Computed values

[LDA] GaLiGe in P63mc: volume per atom = 16.5 Å³/atom; vs experiment: volume 17.07 Å³/atom (diffraction)
[PBEsol] LaB2C2 in P4/mbm: volume per atom = 11.3 Å³/atom; vs experiment: volume 11.55 Å³/atom (diffraction)
[PET-OMAD-S (machine-learned potential)] 3R-copper aluminum dioxide, at 2 GPa: volume per atom = 9.8 Å³/atom; vs experiment: CuAlO2 (R-3m) at ambient pressure: volume 10.04 Å³/atom (diffraction)
[PBEsol] half-Heusler NiMgSb: volume per atom = 18.1 Å³/atom
[LDA] half-Heusler titanium cobalt antimonide: volume per atom = 16.0 Å³/atom
[CHGNet 0.3.0 (machine-learned potential)] aluminium in Fm-3m: volume per atom = 16.5 Å³/atom; vs experiment: volume 16.41 Å³/atom (diffraction)
[PBE] Al2HgTe4 in I-4: volume per atom = 33.6 Å³/atom
[PET-MAD-S 1.6 (machine-learned potential)] K2NiF4-type distrontium titanate: volume per atom = 13.6 Å³/atom; vs experiment: volume 13.58 Å³/atom (diffraction)
[PBE] GaInN2 in P-4m2: volume per atom = 13.8 Å³/atom
[PBEsol+SOC] face-centered cubic iridium, uniaxially strained by +2.4% along [001]: volume per atom = 14.3 Å³/atom; vs experiment: unstrained Ir (Fm-3m): volume 14.15 Å³/atom (diffraction)
[r2SCAN] MoTaCN in P3m1: volume per atom = 10.7 Å³/atom
[MS2] ScInN2 in P-4m2: volume per atom = 15.0 Å³/atom
[PET-OMAD-S (machine-learned potential)] Ga3P2Sb in I-4m2: volume per atom = 22.6 Å³/atom
[optB86b-vdW] dhcp metallic silver: volume per atom = 17.1 Å³/atom; vs experiment: volume 18.04 Å³/atom (diffraction)
[PBEsol] Al2PAs in I-42d: volume per atom = 21.6 Å³/atom
[rev-vdW-DF2] Al2SeS in R3m: volume per atom = 23.4 Å³/atom
[SCAN] AlBNAs in R3m, uniaxially strained by -2% along [0001]: volume per atom = 12.1 Å³/atom
[r2SCAN] β-sodium azide: volume per atom = 14.2 Å³/atom
[optB88-vdW] InBNP in P3m1: volume per atom = 14.4 Å³/atom
[PET-OMAD-S (machine-learned potential)] MgTiB4 in Pmmm: volume per atom = 8.9 Å³/atom
[PBEsol] MoVTiC2 in R3m: volume per atom = 10.9 Å³/atom
[Stillinger-Weber (force field)] sphalerite zinc monoselenide, biaxially strained by +0.8% in the (001) plane: volume per atom = 23.0 Å³/atom; vs experiment: unstrained ZnSe (F-43m): volume 22.76 Å³/atom (diffraction)
[PBE] Ga3BAs4 in P-43m: volume per atom = 21.4 Å³/atom
[PBE+D3] infinite-layer CuCaO2, at 10 GPa: volume per atom = 10.9 Å³/atom
[PET-OMAD-S (machine-learned potential)] CuTi in P3m1: volume per atom = 14.0 Å³/atom; vs experiment: CuTi (P4/mmm): volume 14.08 Å³/atom (diffraction)
[PBE] HfTaC2 in P4/mmm: volume per atom = 11.8 Å³/atom
[r2SCAN] A15 Nb3Ga in Pm-3n: volume per atom = 17.2 Å³/atom; vs experiment: volume 17.21 Å³/atom (diffraction)
[SCAN] antifluorite disodium telluride: volume per atom = 31.9 Å³/atom; vs experiment: volume 32.60 Å³/atom (diffraction)
[PW91] NaNCO in R3m, at 2.5 GPa: volume per atom = 13.6 Å³/atom; vs experiment: NaNCO (R3m) at ambient pressure: volume 13.93 Å³/atom (diffraction)
[PBEsol] KO3Br in R3m: volume per atom = 16.6 Å³/atom; vs experiment: volume 16.95 Å³/atom (diffraction)
[PBE] φ-AgIn2 in I4/mcm, at 2 GPa: volume per atom = 22.9 Å³/atom; vs experiment: AgIn2 (I4/mcm) at ambient pressure: volume 22.17 Å³/atom (diffraction)
[PBEsol] Si3C5 in P-43m: volume per atom = 9.1 Å³/atom